How well do first-principles methods describe Sr5Sn2As6 (Pbam)?

Volume. In the lab it is 28.80 Å³/atom (150 K, diffraction). Calculations give 28.76 Å³/atom with r2SCAN+rVV10, 29.13 Å³/atom with r2SCANh and 29.24 Å³/atom with r²SCAN.